WHfLi2O6 (space group R3), neutral native Li interstitial (Li_{i}), supercell size: 40 atoms
functional: r²SCAN+rVV10
remark: doubtful
net magnetic moment of the simulation cell (spin only): 0.131 μB
max. atomic spin moment ms: 0.050 μB

Al2Hf5C3 (space group C2/m), Cd-for-Al substitution (CdAl), 1/6 substitution
functional: GGA-PBE
a: 5.694 Å
unit cell dimension b: 3.288 Å
c: 17.25 Å
avg. dopant–NN distance (12 neighbors): 3.182 Å
per-atom volume change ΔV/V0: 0.944 %

MoTa (space group Cmmm), (1 0 0)-oriented surface, t_film = 8.0 Å
functional: GGA-PBEsol
vacuum work function: 4.0 eV

SnCdLi2S4 (space group Pmn2_1), Se-for-S substitution (SeS) (site 2 of 3), 1/16 substitution
functional: SevenNet-l3i5+D3(BJ) (machine-learned potential)
substitution energy E_sub: 0.4 eV

CuSr2O3 (space group Immm)
functional: GGA-PBE
a: 3.546 Å
unit cell dimension b: 3.974 Å
c: 12.66 Å
calculated density: 5.339 g/cc
average nearest-neighbor distance ⟨dNN⟩: 2.149 Å
shortest nearest-neighbor distance: 1.959 Å
experimental value: a = 3.496 Å (X-ray powder diffraction, on the paper's own axes)

hcp Mg
functional: DFT-LDA
volume: 21 Å³ per atom
experimental value: volume = 23.79 Å³/atom (diffraction)

Zr3CN2 (space group I4/mmm)
functional: GGA-PBE
elastic constant C33: 487.4 GPa
elastic constant C44: 147.0 GPa

Ge2SSe (space group Cm), (010) surface, 7.7 Å film
functional: DFT-LDA
conduction band minimum below the vacuum level: 4.5 eV

InBPAs (space group P3m1)
functional: GGA-PBEsol
a: 3.711 Å
c: 6.394 Å

VNb3C2 (space group P3m1)
functional: r²SCAN
calculated electronic gap between occupied and empty levels: 0.000 eV

ordered Ta0.5Nb0.5As2 (space group Cm), (0 1 0)-oriented surface, t_film = 5.1 Å
functional: GGA-PBEsol
vacuum work function: 4.4 eV

NiClI (space group R3m), sheet, 3 layers
functional: HSE
remark: doubtful: the run may have ended in a false, metastable or unconverged electronic or spin state
max. atomic spin moment ms: 1.557 μB

ZnMgSc4S8 (space group F-43m), neutral vacancy on the S sublattice (VS) (next to 1 Mg and 3 Sc), supercell size: 28 atoms
functional: GGA-PBEsol
remark: doubtful
net magnetic moment of the simulation cell (spin only): 0.111 μB
max. atomic spin moment ms: 0.008 μB

3R-NbS2 (space group R3m), two-dimensional crystal, 5-layer
functional: DFT-LDA
vacuum work function: 6.4 eV

ordered Ga0.5Al0.5N (space group Pmn2_1), (1 0 0)-oriented surface, t_film = 4.7 Å
functional: HSE06@PBE
IP: 6.3 eV

VTaO5 (space group Pnma), Zr-for-Ta substitution (Zr_{Ta}), 1/4 substitution
functional: GGA-PBEsol
remark: doubtful
net magnetic moment of the simulation cell (spin only): 0.962 μB

MoFeSi2 (space group P2_1)
functional: GGA-PBEsol
electronic density of states near the Fermi level (within about 0.2 eV): 0.778 states/eV per atom
spin polarisation near the Fermi level: 3.92 %
max. atomic spin moment ms: 0.263 μB

MoGeSi (space group I4mm), (1 1 0)-oriented surface, t_film = 9.3 Å
functional: GGA-PBE
E_surf: 1.9 J m-2

GaGeTe (space group R-3m), two-dimensional crystal, 1L nanosheet
functional: DFT-LDA
formation energy from the elements: -0.2 eV per atom

TiPb2S6 (space group P-3m1), Ga substituting for Pb, 1 in 8
functional: DFT-LDA
remark: doubtful
net magnetic moment of the simulation cell (spin only): 0.000 μB
max. atomic spin moment ms: 0.000 μB

SnHfGe2O8 (space group I-4m2)
functional: HSE06@PBE
calculated energy gap: 4.2 eV

TiHfSr2O6 (space group I4/m)
functional: GGA-PBEsol
volume: 13 Å³ per atom

Zr4CAs4 (space group I4/mmm), (1 0 0)-oriented surface, t_film = 4.6 Å
functional: GGA-PBEsol
E_surf: 0.7 J m-2

GaN, neutral H at an interstitial site (H_{i}), 36-atom host supercell, Ga-rich regime
functional: DFT-LDA
E_f: 2.6 eV